With optB88-vdW, we obtain for ordered Ga₀.₅Al₀.₅Sb (Ima2) (remark: doubtful: it includes the strain energy of another functional's geometry) a ΔHf of -0.21 eV per atom.
With GW (G₀W₀@PBE), we obtain for HfSiO₄ (F4̄3m) a computed bandgap of 6.99 eV. When HfSiO4 (amorphous) is measured, the band gap is 6.0 eV.
Calculations on MoCrSi₂ (P2₁) (biaxial ε∥ = -2.4%, (001) plane) with r2SCAN yield a DOS within ~0.2 eV of EF of 0.492 states/eV per atom and a spin polarisation of the electronic states near the Fermi level of 18.98 %.
With PET-OMAD-S (machine-learned potential), we obtain for Ag6InSi (P4/mmm) a mean atomic volume of 16.9 Å³/atom.
Calculations on Sr3MgNb2O9 (P-3m1) (+1% uniaxial strain along [11-20]) with HSE06 yield a computed bandgap of 4.16 eV.
Calculations on ZrSn₃S₈ (R3̄m) (-3% strain applied along the [0001] axis) with PBE yield a computed bandgap of 0.66 eV.
Calculations on MgZnPI (P3m1) (at 2 GPa) with PBEsol yield a change in cell volume of -5.835 %.
Calculations on In2AlP2As (P3m1) with r2SCAN yield a CBM effective mass of 0.10 m_e.
Calculations on ε-Fe₃Ge with optB86b-vdW (remark: doubtful: it includes the strain energy of another functional's geometry) yield a ΔHf of -0.10 eV per atom.
With MACE-MPA-0+D3(BJ) (machine-learned potential), we obtain for ordered Ga₁.₅Al₀.₅O₃ (R3) (-2.4% strain applied along the [11̄00] axis) a strain energy of 5.434 meV atom⁻¹ and a uniaxial tensile stress (negative in compression) of -7.723 GPa.
Calculations on zinc-blende GaN (F-43m) (+1% uniaxial strain along [111]) with Stillinger-Weber (force field) yield a mean atomic volume of 11.5 Å³/atom. Measurements on unstrained GaN (P63mc) find a volume of 11.52 Å³/atom (diffraction).
With PBE, we obtain for Ba4InNbO8 (C2/m) (+1% biaxial strain in the (100) plane) a strain energy of 1.509 meV atom⁻¹ and an average in-plane normal stress (+ tensile, − compressive) of 1.597 GPa.
With PBE, we obtain for NaAlO₂ (R3̄m) a mean atomic volume of 11.5 Å³/atom.
Calculations on MoAl₂ (I4/mmm) with PBE yield a DOS within ~0.2 eV of EF of 0.953 states/eV per atom, a ⟨vF⟩ of 3.023 10⁵ m/s, a single-crystal elastic constant C11 of 101.8 GPa, a single-crystal elastic constant C12 of 197.0 GPa, a single-crystal elastic constant C13 of 105.5 GPa and a single-crystal elastic constant C33 of 205.3 GPa.
With RPBE, we obtain for Co₃NiCu₃Zn (P6̄m2) (pressure: 8 GPa) a magnetic moment per atom of 0.61 Bohr magnetons per atom.
Calculations on TaSi₃C₄ (P3m1) (-0.8% strain applied along the [0001] axis) with r2SCAN yield a computed bandgap of 0.00 eV.
Calculations on PtSn₃S₇Se (P3m1) with rev-vdW-DF2 yield a mean atomic volume of 22.4 Å³/atom.
Calculations on TiAl (P6̄m2) (biaxial ε∥ = +2%, (0001) plane) with PBE (remark: without LO-TO splitting) yield a highest phonon wavenumber at q = 0 (without LO–TO splitting) of 339 cm⁻¹.
With rSCAN, we obtain for Pb2HfTiO6 (Fm-3m) a computed bandgap of 2.76 eV.
With PBE, we obtain for NaW7 (P-4m2) (+3% biaxial strain in the (110) plane, other dimensions held) a computed bandgap of 0.00 eV.
With PBE, we obtain for ordered W₀.₅Mo₀.₅ (P4/mmm) a lattice parameter a of 3.170 Å, a cell length c of 9.516 Å, a crystallographic density Dx of 14.58 g/cc, an average nearest-neighbor distance of 2.744 Å and a minimum pair distance r_min around W sites of 2.745 Å.
Calculations on a 2D slab of Bi₂ScSbSe₂Te₄ (in-plane εxx = εyy = +1.5%) with GLLB-SC yield an orientationally averaged effective hole mass (harmonic average) of 1.096 m_e.
With PBE, we obtain for Cu₃Sn (Pmmn) (pressure: 9 GPa) a longest center-to-vertex distance in the Sn coordination polyhedron of 2.729 Å and a change in cell volume of -6.801 %.
With PET-OMAD-S (machine-learned potential), we obtain for ordered In₀.₅Ga₀.₅N (P3m1) (biaxial ε∥ = -1.5%, (0001) plane) (remark: without LO-TO splitting) a highest phonon wavenumber at q = 0 (without LO–TO splitting) of 655 cm⁻¹.
With PBE+D3(BJ), we obtain for BiSbSTe2 (R3m) (+2.4% biaxial strain in the (0001) plane) an orientationally averaged effective hole mass (harmonic average) of 0.134 m_e, a strain energy of 7.577 meV atom⁻¹ and an average in-plane normal stress (+ tensile, − compressive) of 1.677 GPa.
Calculations on VHfCN (P4/mmm) (+2% biaxial strain in the (001) plane, other dimensions held) with PBE yield a computed bandgap of 0.00 eV.
Calculations on Y₂Bi₂Se₃Te₃ (Cm) (biaxial ε∥ = -4.5%, (100) plane) with PBE+D3(BJ) yield a mean atomic volume of 28.7 Å³/atom.
Calculations on Ga₂Al₂SbAs₃ (Amm2) with PBEsol yield a longest center-to-vertex distance in the Sb coordination polyhedron of 2.592 Å.
Calculations on ordered Zr₀.₅Ti₀.₅Pb (Pmma) (+3% strain along [100], no Poisson relaxation) with revPBE+SOC yield a DOS within ~0.2 eV of EF of 0.547 states/eV per atom.
With HSE06@PBE, we obtain for HfGeO₄ (Cmmm) a computed bandgap of 3.42 eV.
With CHGNet 0.3.0 (machine-learned potential), we obtain for Mo3WSi8 (Immm) (+1% biaxial strain in the (010) plane) a mean atomic volume of 13.7 Å³/atom.
Calculations on K₄PCl (R3̄m) with PET-OMAD-S (machine-learned potential) yield a ΔHf of -0.75 eV per atom.